Computed values

Mo1 W1 in R-3m | DFT-PBE | formation energy: 0.39 eV/atom
S1 Se1 Sn2 in Pmn21 | rev-vdW-DF2 | formation energy: -0.53 eV/atom
O6 Sn1 Sr2 Zr1 in P4/mmm | DFT (LDA) | formation energy: -3.14 eV/atom
CuAu-ordered GaAlN2 | SevenNet-l3i5 (machine-learned potential) | formation energy: -0.98 eV/atom
Hf1 N2 Zr1 in P-6m2 | DFT-PBE | formation energy: -1.72 eV/atom
YTaO4 in P-4m2 | RPBE (remark: doubtful: it includes the strain energy of another functional's geometry) | formation energy: -2.83 eV/atom; vs experimental value: YTaO4 (M' monoclinic, P2/c): formation enthalpy -2067 kJ/mol, or -3.571 eV/atom (powder, 298 K, oxide melt solution calorimetry with literature oxide enthalpies)
Bi2 Cu1 La1 Se5 in P3m1 | PBE+D3(BJ) | formation energy: -0.70 eV/atom
Al6 Co1 Ni1 Ru1 in P3m1 | SCAN (remark: doubtful: it includes the strain energy of another functional's geometry) | formation energy: -0.40 eV/atom